Simulation summary

GW (G0W0 from PBE) predicts that ScBN2 in R3m (on the lattice of GaBN2) has a calculated energy gap of 3.56 eV.

DFT (PBEsol) predicts that PbHfN$_2$ in #129 has a calculated energy gap of 0.61 eV.

In the lab, unstrained Sr2SnO4 (Cmce) shows an optical gap of 4.6 eV (roughly, at an unstated temperature, by optical absorption). DFT (PBEsol) gives Ruddlesden-Popper Sr$_2$SnO$_4$ in #139 ((100) in-plane biaxial strain of +1.2%) a calculated energy gap of 2.65 eV.

DFT (r2SCAN) gives Ta$_2$I in #12 a calculated energy gap of 0.00 eV.

DFT (PBEsol) predicts that ZrTiN2 in R-3m (-3.6% uniaxial strain along [11-20], other dimensions held) has a calculated energy gap of 0.00 eV.

DFT (PBE) gives W$_2$ZrN$_3$ in #156 (constrained to the W$_2$MoN$_3$ lattice) a calculated energy gap of 0.00 eV.

DFT (PBE) predicts that EuGe$_2$ in #191 has a calculated energy gap of 0.00 eV.

Measurements on La2O3 (P-3m1) find a band gap of 5.8 eV (hexagonal). LAK gives hexagonal La$_2$O$_3$ in #164 a calculated energy gap of 4.29 eV.

DFT (PBEsol) predicts that Sr$_2$LaTaO$_6$ in #123 has a calculated energy gap of 0.00 eV.

AM05 gives Ba2LaNbO6 in C2/m (-1.5% biaxial strain in the (010) plane) a calculated energy gap of 3.06 eV.

HSE03 gives Mg$_2$Cd$_2$S$_3$Se in #65 ((010) in-plane biaxial strain of +2%) a calculated energy gap of 0.74 eV.

DFT (r2SCAN) predicts that Cd$_3$B$_2$Ge$_3$C$_2$ in #187 has a calculated energy gap of 0.00 eV.